DFT results

Calculations on ScRh₃Co₃P₄ (scandium rhodium cobalt phosphide) (Pm) (-3.6% [010] uniaxial strain) with DFT (PBEsol) yield a density of states within about 0.4 eV of the Fermi level of 0.597 states/eV per atom, an energy relative to the unstrained cell of 11.70 meV/atom and a uniaxial stress, positive in tension of -7.979 GPa.
Calculations on ordered Cd₀.₅Zn₀.₅S (P3m1) (-2.4% biaxial strain parallel to (0001)) with Stillinger-Weber (force field) yield an energy relative to the unstrained cell of 12.17 meV/atom and a mean in-plane stress, positive in tension of -3.575 GPa.
With rev-vdW-DF2, we obtain for Ga₂ScBN₄ (P-6m2) a volume of 15.1 Å³/atom.
Calculations on MnFeNi6 (P4/mmm) with MEAM (force field) (remark: without LO-TO splitting) yield a highest zone-center phonon frequency of 313 cm-1.
In the lab, MgB2 (P6/mmm) shows a volume of 9.68 Å³/atom (diffraction). With PET-OMAD-S (machine-learned potential), we obtain for hexagonal MgB₂ a volume of 9.5 Å³/atom.
Experiment gives Tl3SbS3 (R3m) a band gap of 1.48 eV (direct). With GW (G₀W₀@PBE), we obtain for Tl₃SbS₃ (R3m) a calculated band gap of 2.20 eV.
Calculations on intermetallic MnFe₂Co (Pmmm) (-2.25% [100] uniaxial strain) with WC yield a density of states within about 0.2 eV of the Fermi level of 0.935 states/eV per atom, a mean Fermi velocity of 2.619 10⁵ m/s, a spin polarisation near the Fermi level of 54.80 % and a largest spin moment on one atom of 2.514 μB.
Calculations on RuCo2NiSi8 (R3m) (-1% biaxial strain in the (10-10) plane) with PET-OMat-S (machine-learned potential) yield a volume of 13.4 Å³/atom.
Calculations on ordered InAs₀.₇₅P₀.₂₅ (P-43m) (+2.25% [001] uniaxial strain) with PBE0 yield a calculated band gap of 0.00 eV.
Calculations on a two-dimensional structure of GeS with HSEsol yield a calculated smallest direct gap of 1.907 eV.
With PBE+D3(BJ), we obtain for TaMoSe₄ (tantalum molybdenum selenide) (P-3m1) (-0.75% biaxial strain parallel to (0001)) a volume of 20.3 Å³/atom.
With DFT (PBE), we obtain for Mn3Pt12Al (P-6m2) a volume of 15.1 Å³/atom.
With MACE-MPA-0+D3(BJ) (machine-learned potential), we obtain for In2AlSb3 (Cc) a volume of 32.6 Å³/atom.
With HSEsol, we obtain for Hg2ZnSTe2 (P3m1) (on the lattice of Cd2ZnSTe2) a calculated band gap of 0.00 eV.
With DFT (PBEsol), we obtain for WSiC2 (Pmn21) (+0.75% biaxial strain in the (010) plane) a volume of 11.6 Å³/atom.
Calculations on Cs₄PdNiSb₄ (cesium palladium nickel antimonide) (C2/m) with WC yield a calculated band gap of 0.35 eV.
With TPSS, we obtain for ordered Ta₀.₅Nb₀.₅As₀.₅P₀.₅ (Imm2) (-3% biaxial strain parallel to (001)) a density of states within about 0.2 eV of the Fermi level of 0.143 states/eV per atom.
Calculations on Ti₇PdSi₈ (titanium palladium silicide) (Pm) with DFT (PBEsol) yield a mean distance from the Pd site to its 6 nearest neighbours of 2.569 Å.
With PBE0, we obtain for Li₄TiCO₆ (C2) a calculated band gap of 6.87 eV.
With DFT (PBEsol), we obtain for PbHfO₂F₂ (R3m) (remark: doubtful) a mean electron effective mass of 0.49 m_e.
With DFT (PBE), we obtain for a two-dimensional structure of Bi₂ScSbTe₆ (remark: doubtful) an electron affinity of 4.57 eV.
Calculations on B₁₂GeC₂ (Cm) (+2.4% [001] uniaxial strain) with DFT (PBEsol) yield an energy relative to the unstrained cell of 6.387 meV/atom and a uniaxial stress, positive in tension of 10.96 GPa.
Calculations on Fe₃CoB₄ (iron cobalt boride) (Pm) (-1.5% [010] uniaxial strain) with DFT (PBE) yield a density of states within about 0.2 eV of the Fermi level of 0.678 states/eV per atom, a spin polarisation near the Fermi level of -70.70 %, a largest spin moment on one atom of 1.319 μB, an energy relative to the unstrained cell of 1.629 meV/atom and a uniaxial stress, positive in tension of -4.466 GPa.
Calculations on TiSi (Cmmm) with DFT (LDA) yield a lowest optical phonon at the zone centre (negative if imaginary) of 136.5 cm⁻¹.
With DFT (PBE), we obtain for Cd2ZnSTe2 (P3m1) a bulk modulus of 40 GPa.
Calculations on L12 ThRh₃ with DFT (r2SCAN) (remark: without LO-TO splitting) yield a highest zone-center phonon frequency of 172 cm-1.
With DFT (PBE), we obtain for intermetallic Fe₂Pt₃PdNi₂ (Pmm2) (under uniaxial strain of -2.4% in the [001] direction, other dimensions fixed) a density of states within about 0.2 eV of the Fermi level of 0.876 states/eV per atom, a spin polarisation near the Fermi level of -51.43 % and a largest spin moment on one atom of 3.099 μB.
With PW91, we obtain for intermetallic TiVZn₆ (P4/mmm) (+1% [110] uniaxial strain) a calculated band gap of 0.00 eV.
Calculations on AuCu3-type YIn₃ (Pm-3m) with vdW-DF-cx yield a lowest optical phonon at the zone centre (negative if imaginary) of 95.87 cm⁻¹.
When LiCaN (Pnma) is measured, a = 8.493, b = 3.682, c = 5.55 Å (powder X-ray diffraction, on the paper's own axes). Calculations on LiCaN (lithium calcium nitride) (Pnma) (-2% biaxial strain parallel to (001)) with DFT (PBEsol) yield a lattice constant a of 8.245 Å, a lattice constant b of 3.557 Å, a lattice constant c of 5.570 Å, a density of 2.481 g/cm³, a mean distance to the nearest neighbour of 2.152 Å and a shortest distance from Li to its first shell of neighbours of 2.028 Å.
Calculations on intermetallic NbMoCo₆ (P-6m2) with DFT (PBE) yield a volume of 11.7 Å³/atom.
Calculations on Na₃AsS₄ (P-42₁c) (+1.2% biaxial strain parallel to (100)) with DFT (PBE) yield a volume of 23.1 Å³/atom.